Simulation summary

According to r2SCAN, MgZrPdAl (space group F-43m) has a density of states within about 0.2 eV of the Fermi level of 0.422 states/eV per atom, a mean Fermi velocity of 5.328 10⁵ m/s, a Drude plasma energy (mean over directions) of 4.606 eV and a resistivity times mean free path, ρλ (mean over directions) of 14.07 10⁻¹⁶ Ω m².

At the r²SCAN+D3(BJ)+SOC level, HfRh2Zn (space group I4/mmm) (keeping the TaRh2Zn lattice) shows a density of states within about 0.2 eV of the Fermi level of 0.377 states/eV per atom and a mean Fermi velocity of 6.436 10⁵ m/s.

At the PBEsol level, rock-salt hafnium nitride (-0.8% uniaxial deformation along [111]) shows a density of states within about 0.2 eV of the Fermi level of 0.297 states/eV per atom, a mean Fermi velocity of 11.01 10⁵ m/s, a Drude plasma energy (mean over directions) of 9.293 eV, a Drude plasma energy (in the basal plane) of 9.308 eV, a Drude plasma energy (along c) of 9.262 eV and a resistivity times mean free path, ρλ (mean over directions) of 6.510 10⁻¹⁶ Ω m². Experiment gives HfN (Fm-3m) a plasma energy of 8.01 eV (film, 295 K, Drude-Lorentz fit to published optical spectra) and a plasma energy of 8.09 eV (film, 295 K, Drude-Lorentz fit to published optical spectra).

At the r²SCAN+D4 level, AsP (space group P-3m1) (at 6 GPa) shows a density of states within about 0.2 eV of the Fermi level of 0.148 states/eV per atom.

According to PBEsol, Sr2Rh (space group Fm-3m) has a density of states within about 0.2 eV of the Fermi level of 0.949 states/eV per atom and a mean Fermi velocity of 3.327 10⁵ m/s.

At the optPBE-vdW level, W2TiC2Si (space group Amm2) shows a density of states within about 0.2 eV of the Fermi level of 0.699 states/eV per atom.

According to r2SCAN, RhSn2 (space group I4/mcm) ((001) in-plane biaxial strain of +2%, no out-of-plane cell relaxation) has a density of states within about 0.2 eV of the Fermi level of 0.390 states/eV per atom, an energy relative to the unstrained cell of 13.55 meV/atom and a mean in-plane stress, positive in tension of 5.273 GPa.

According to PBEsol, Ni3In (space group P63/mmc) (+1.5% biaxial strain in the (11-20) plane) has a density of states within about 0.2 eV of the Fermi level of 1.134 states/eV per atom, a spin polarisation near the Fermi level of -40.99 %, a largest spin moment on one atom of 0.195 μB, an energy relative to the unstrained cell of 4.883 meV/atom and a mean in-plane stress, positive in tension of 4.066 GPa.

At the TM level, PtIrCu2 (space group Fm-3m) (keeping the PtAgCu2 lattice) shows a density of states within about 0.2 eV of the Fermi level of 1.428 states/eV per atom, a mean Fermi velocity of 2.557 10⁵ m/s, a spin polarisation near the Fermi level of -37.77 % and a largest spin moment on one atom of 0.588 μB.

At the r2SCAN level, TiPt6Pd (space group P4/mmm) (-2% biaxial strain in the (001) plane) shows a density of states within about 0.2 eV of the Fermi level of 0.837 states/eV per atom and a mean in-plane stress, positive in tension of -6.729 GPa.

At the WC level, L21 TaCo2Al (-2.25% strain along the [110] axis, no transverse cell relaxation) shows a density of states within about 0.2 eV of the Fermi level of 0.491 states/eV per atom, a mean Fermi velocity of 2.741 10⁵ m/s, a spin polarisation near the Fermi level of 10.32 % and a largest spin moment on one atom of 0.982 μB. Measurements on unstrained TaCo2Al (Fm-3m) find an ordered moment of 0.75 μB (for Co).

At the revTPSS level, Hf2CS MAX phase (space group P6_3/mmc) shows a density of states within about 0.2 eV of the Fermi level of 0.180 states/eV per atom.

According to LDA+SOC, MgZrPd2 (space group P4/mmm) has a density of states within about 0.2 eV of the Fermi level of 0.747 states/eV per atom and a mean Fermi velocity of 4.036 10⁵ m/s.

According to HSE06, HfNbC2 (space group R3m) (keeping the TiNbC2 lattice) has a density of states within about 0.2 eV of the Fermi level of 0.355 states/eV per atom and a mean Fermi velocity of 4.249 10⁵ m/s.

At the SCAN level, Sb3Al2N5 (space group I-4m2) shows a density of states within about 0.2 eV of the Fermi level of 0.233 states/eV per atom.

According to r²SCAN-L, LaNiO3 (space group Imma) has a density of states within about 0.2 eV of the Fermi level of 0.307 states/eV per atom.